DFT results

formula & space group & measured & method & result \\
\hline
Al2CO (aluminium monoxycarbide) & Pna21, No. 33 & - & r²SCAN & second-order elastic constant C11 320 GPa; second-order elastic constant C12 100 GPa; second-order elastic constant C13 110 GPa; second-order elastic constant C22 312 GPa; second-order elastic constant C23 81.2 GPa; second-order elastic constant C33 277 GPa \\
Y4C2SeS & P-6m2 & - & r²SCAN & formation energy -1.45 eV atom⁻¹ \\
AlGe3Rh4Y2 & P-4m2, No. 115 & - & r²SCAN & ħω_p (intraband, unscreened) 4.08 eV; minimum unscreened ħω_p over polarizations 3.14 eV; lowest-energy plasmon 17.30 eV; −ε′/ε″ (633 nm) 0.08; solar energy absorption of an opaque layer 41 %; visible light transmission (VLT) through a 10 nm film 30 % \\
FMn6O11 & C2, No. 5 & - & HSE06 & largest sphere-integrated Mn moment magnitude 2.81 μB \\
Cs2HgRb2Sb2 & R-3m, No. 166 & - & r2SCAN+rVV10 & energy spacing of the two uppermost valence bands 0.10 eV \\
C18H12N6NiS4 & P-1, No. 2 & volume = 12.44 Å³/atom (100 K, diffraction) & r2SCAN+rVV10 & mean atomic volume 12.2 Å^3/atom \\
Al7S12Tl3 & P21, No. 4 & - & r²SCAN & Pugh's ratio B/G 1.64; longitudinal acoustic velocity 3.55 km/s; shear-wave speed cs 2.06 km/s; Debye-averaged speed of sound 2.28 km/s; θD 233 K; minimal lattice thermal conductivity (k_min) 0.50 W/m-K \\
Pt2TaV & Cmmm, No. 65 & - & r²SCAN & nearest-neighbour Pt–Pt distance 2.76 Å; nearest-neighbour Ta–Ta distance 2.76 Å; nearest-neighbour V–V distance 2.76 Å \\
In5S6Tl & P21/m, No. 11 & - & r2SCAN+rVV10 & calculated direct gap Eg,dir with spin-orbit coupling included 1.31 eV \\
IrMnZn2 & I4/mmm, No. 139 & - & r²SCAN & principal component of the electric field gradient at the manganese site 6.23 ×10²¹ V/m²; (Vxx − Vyy)/Vzz at the Mn site 0.00; Mn NQCC (absolute value) 49.7 MHz; highest-frequency Mn NQR line 14.9 MHz; principal component of the electric field gradient at the zinc site -4.08 ×10²¹ V/m²; (Vxx − Vyy)/Vzz at the Zn site 0.00 \\
Ca6NSi2 & Fm-3m, No. 225 & - & r²SCAN & mean atoms-in-molecules (AIM) basin volume for Ca 15.8 Å³; mean atoms-in-molecules (AIM) basin volume for Si 50.7 Å³; mean atoms-in-molecules (AIM) basin volume for N 17.4 Å³ \\
La3Sn3Y2 & P63/mcm, No. 193 & - & r²SCAN & formation energy -0.84 eV atom⁻¹ \\